crystal & space group & case & method & remark & result & experiment \\
\hline
MgPd6Cu2 & P4_2/mnm & - & r2SCAN & - & magnetic moment 0.00 μ_B/atom & - \\
Hf6GaSb2 & P-62m & - & r2SCAN & - & D_calc 12.15 g/cm3; energy relative to competing phases -29 meV per atom; cohesion energy 5.74 eV per atom; Fermi-level density of states 0.28 per eV per atom & - \\
SrAl2S4 & Cccm & - & an estimate of Ce³⁺'s light (PBEsol ΔSCF and a learned potential's force constants) & - & estimated ΔE_Stokes(Ce³⁺) 0.17 eV; estimated bandwidth of each component of the Ce³⁺ emission doublet at 300 K 160 meV & - \\
RbNaTiO3 & C2/c & - & HSE06 & - & computed Eg^dir 5.39 eV; computed band-gap energy (incl. SOC) 5.32 eV & - \\
NaInSe2 & R-3m & - & r2SCANh & - & magnetic moment 0.00 μ_B/atom & - \\
clinopyroxene CaMnSi2O6 & - & - & r2SCAN & - & bulk modulus B0 108 GPa & bulk modulus = 97.3 GPa (single crystal, high-pressure single-crystal X-ray diffraction) \\
Zr6CoAs2(11-20) surface & P-62m & - & r2SCAN & on the second side of (11−20), next to Zr & dissociative chemisorption energy of H2 with fragments on neighbouring sites at the r²SCAN level -2.13 eV & - \\
Mn3Co8Si5 & Pm-3m & - & a learned potential, harmonic, on a structure that the potential relaxed and DFT didn't & - & MLIP-predicted lowest ω_opt(Γ) (< 0 if imaginary) 164 1/cm; highest Γ-point phonon frequency without LO-TO splitting (machine-learning potential) 386 1/cm; lowest cell-doubling zone-boundary phonon frequency (MLIP, imaginary modes shown as negative) 99 1/cm; frequency of the most unstable phonon mode with a machine-learned interatomic potential (negative, or 0 if all modes are stable) 0 1/cm; highest phonon wavenumber calculated with a machine-learning force field 386 1/cm; MLIP-predicted mean phonon wavenumber 251 1/cm & - \\
TaV2C2 & R-3m & dilute Ag solute & r2SCAN & - & ΔH_sol(Ag) 3.03 eV; Ag dissolution enthalpy under solute-saturated conditions 3.03 eV; change in crystal volume on incorporating a single silver impurity 12.0 Å3 & - \\
Mg5Hf3 & P4/mmm & - & RPA on RPBE's orbitals, for r2SCAN+rVV10's lowest face & - & E_surf (RPA) 0.85 J/m2 & - \\
Sb2Se3 & R-3m & - & HSE06+D3 & - & E_form -0.26 eV per atom & Sb2Se3 (Pnma): formation enthalpy = -128.7 kJ/mol (298.15 K) \\
Bi2InO4F & C2/m & - & HSE06 & - & computed energy band gap 3.39 eV & - \\
ZrAl3-type Pd3Tl(114) surface & I4/mmm & - & r2SCAN & on (114), next to Pd & H2O dissociation barrier relative to the adsorbed molecule at the r2SCAN level 1.20 eV; ΔE‡_diss from H2O(g) (r²SCAN) 0.81 eV; dissociative chemisorption energy of H2O with fragments on neighbouring sites at the r²SCAN level 0.30 eV; energy of the H2O dissociation transition state with the r2SCAN functional 0.814 eV & - \\
tetragonal PbO & - & - & r2SCAN+rVV10 & - & E_form -1.27 eV per atom & formation enthalpy = -217.3 kJ/mol (litharge, 298 K) \\
Y3Si6N11 & P4bm & - & HSE06 & - & computed Eg^dir 4.38 eV; computed band-gap energy (incl. SOC) 4.34 eV; D_calc 4.13 g/cm3; energy relative to competing phases -47 meV per atom & - \\
Fe2Rh2Al & R-3m & - & r2SCAN & - & E_form -0.46 eV per atom & - \\
V15CoC8 & Cm & - & r2SCAN & - & mean atomic volume 10.7 Å³ per atom & - \\
β-NaGaO2 & - & - & r2SCAN for the defects, against the other code's G0W0 band edges & - & p-type Fermi-level pinning energy relative to the G₀W₀ valence band maximum 1.98 eV; n-type doping limit below the G0W0 CBM -0.68 eV & - \\
monoclinic Rb2MoO4(001) surface & - & - & r2SCAN+rVV10 & - & valence band maximum below the vacuum level 6.64 eV & - \\
Pd3S4 & Fd-3m & (111) surface & r2SCAN & - & surface formation energy 0.70 J/m2 & - \\
DyMnOs(013) surface & Imma & - & r2SCAN & - & surface formation energy 1.84 J/m2 & - \\
NaDySe2 & R-3m & - & r2SCAN+rVV10 & - & bulk modulus B0 45 GPa & - \\
La4BiS3 & I4/mmm & - & r2SCAN+rVV10 & - & E_form -2.06 eV per atom & - \\
zircon-type ScVO4 & - & neutral O vacancy, O-rich & r2SCAN+rVV10 & - & formation energy E_f 5.53 eV & - \\